Task: estimate the HSE06+D3 result for C6Cl6 (P21/c) (+1% biaxial strain in the (100) plane, other dimensions held).
Answer: theoretical Eg^dir 4.664 eV, strain energy per atom -0.040 meV/atom and mean biaxial stress (tension positive) 0.117 GPa

Q: What does MVS give for CsKPb2As2 (P3m1, No. 156)?
A: The theoretical Eg^dir is 1.006 eV.

Task: estimate the r²SCAN+D3(BJ) result for C14H8S6 (P21/c, No. 14) (pressurized to 1 GPa).
Answer: theoretical Eg^dir 1.302 eV

Q: What does HSE06@PBE give for ZnGaAlS4 (I-4, No. 82) (pressurized to 1 GPa)?
A: The theoretical Eg^dir is 4.087 eV.

Task: estimate the PBEsol result for AgCuBi2O2Se2 (P-4m2, No. 115).
Answer: theoretical Eg^dir 0.486 eV

Task: estimate the revTPSS result for Ca3AsBrCl2 (P4/mmm, No. 123) (with the lattice vectors of Ca3PBrCl2).
Answer: theoretical Eg^dir 1.755 eV

Task: estimate the HSE06@PBE result for a 2D slab of InGaSSe (biaxially strained in plane by +1.5%).
Answer: theoretical Eg^dir 2.874 eV

As measured, unstrained LuVO4 (I41/amd) has a band gap of 3.76 eV (optical absorption).
Q: What does DSH give for scheelite LuVO4 (+3% strain applied along the [110] axis)?
A: The theoretical Eg^dir is 5.067 eV and the median photon energy hν for optical transitions is 9.500 eV.

Q: What does HSE06 give for Cs3InF6 (I4/mmm, No. 139) (with the lattice vectors of Cs3TlF6)?
A: The theoretical Eg^dir is 7.204 eV and the median photon energy hν for optical transitions is 15.34 eV.

Q: What does HSE06 give for K3AlF6 (Fm-3m, No. 225) (optimized from an Immm cell)?
A: The theoretical Eg^dir is 8.553 eV and the energy per atom referenced to the Fm-3m structure is -0.28 meV/atom.

Task: estimate the TM result for Ba3Mg4Zn2Sb6 (P31m).
Answer: theoretical Eg^dir 0.769 eV

Task: estimate the rev-vdW-DF2 result for Ge4Zn2O4Br3Cl (P1) (at 2 GPa).
Answer: theoretical Eg^dir 2.277 eV

Q: What does HSE06+D3(BJ) give for Au2Bi2ZrO4Se2 (I4/mmm, No. 139)?
A: The theoretical Eg^dir is 1.361 eV.

Task: estimate the HSE06 result for RbKNaSb (P-6m2).
Answer: theoretical Eg^dir 0.853 eV, shear modulus (VRH average) 9.10 GPa, Young's modulus E in the Hill approximation 22.50 GPa, energy per atom referenced to the P-3m1 structure 4.54 meV/atom, isotropic Poisson ratio (VRH) 0.236 and polycrystalline longitudinal sound velocity 3.064 km s⁻¹

Q: What does HSE06 give for YLuO3 (R-3c, No. 167)?
A: The theoretical Eg^dir is 4.840 eV.

Q: What does PBEsol+SOC give for KYS2 (P63/mmc, No. 194)?
A: The theoretical Eg^dir is 2.843 eV.

Q: What does r²SCAN give for GeCN2 (P63/mmc, No. 194)?
A: The theoretical Eg^dir is 1.356 eV.

Q: What does HSE06+D3(BJ) give for HfTiS3Se (Pm, No. 6)?
A: The theoretical Eg^dir is 0.900 eV.

Task: estimate the HSE06+D3 result for SiSeS (Pbcm, No. 57) (Pbcm configuration, 67% heteroatomic pairs).
Answer: theoretical Eg^dir 3.706 eV and energy difference ΔE with respect to the Pbcm arrangement having 33% dissimilar-atom pairs 0.807 meV/atom

Q: What does HSE06 give for Fr4NaAg3S4 (C2/m)?
A: The theoretical Eg^dir is 2.818 eV.

Task: estimate the HSE06 result for MgPbZn2Se4 (I-42m) (on the lattice of MgCdZn2Se4).
Answer: theoretical Eg^dir 2.594 eV

Task: estimate the HSE06 result for Ba5As2OSe (P4/mmm, No. 123).
Answer: theoretical Eg^dir 1.256 eV, shear modulus (VRH average) 23.14 GPa, Young's modulus E in the Hill approximation 57.99 GPa, single-crystal elastic constant C11 79.89 GPa, single-crystal elastic constant C12 17.83 GPa and single-crystal elastic constant C13 20.87 GPa

Experimentally, YPO4 (I41/amd) has an optical gap of 8.55 eV (powder, 7 K, exciton peak in VUV luminescence excitation spectrum).
Q: What does DD-RSH-CAM give for YPO4 (P6222)?
A: The theoretical Eg^dir is 9.259 eV.

When GaSb0.25As0.75 (alloy, F-43m) is measured, the band gap is 1.08 eV (film, 300 K, photoemission).
Task: estimate the B3PW91 result for ordered GaSb0.25As0.75 (P63mc, No. 186).
Answer: theoretical Eg^dir 1.203 eV